DFT results

HfSi2GeO8 in Cm, no. 8; AM05; volume: 10.6 Å³/atom
zinc silicon nitride in R3m, no. 160; PBE+D4; elastic constant C13: 90.88 GPa; elastic constant C33: 368.1 GPa; elastic constant C44: 74.76 GPa
SnSSe in C2, no. 5, chemically ordered, C2; PBE+D3 (remark: doubtful: it relaxed to a cell whose proportions differ from the given one's by over 8%); energy of formation: -0.31 eV/atom
ZrW3C2 in P63/mmc, no. 194; GGA-PBEsol; energy of formation: 0.11 eV/atom
ZrN in P63/mmc, +1% uniaxial strain along [0001]; r2SCAN meta-GGA (remark: without LO-TO splitting); top optical phonon: 603 cm-1
CsCl-type AlRh; optB88-vdW; Poisson's ratio (Hill average): 0.308; longitudinal speed of sound in a polycrystal: 6.255 km/s; transverse speed of sound in a polycrystal: 3.294 km/s; elastic Debye temperature: 460.4 K
trizinc diphosphide in Ia-3, no. 206, (001) plane strained biaxially by +1%; GGA-PBE; theoretical smallest direct gap: 0.244 eV; vs measured: unstrained Zn3P2 (P42/nmc): band gap 1.5 eV (300 K, direct)
BeZnS2 in R3m, +3% biaxial strain in the (0001) plane; r2SCAN meta-GGA; static permittivity: 8.6
NaCs3H4 in Pmmm, no. 47; PBEsol+SOC (remark: doubtful); hole mass (harmonic mean over directions): 0.590 m_e
B3P2As in I-4m2, no. 119, -1% axial strain in the [100] direction; DFT-LDA; volume: 11.9 Å³/atom
cubic perovskite CaMoO3; PET-OMAD-S (machine-learned potential); volume: 12.0 Å³/atom; vs measured: CaMoO3 (Pnma): volume 11.84 Å³/atom (diffraction)
Ta2S5 in P2/m, no. 10; r2SCAN meta-GGA; volume: 24.6 Å³/atom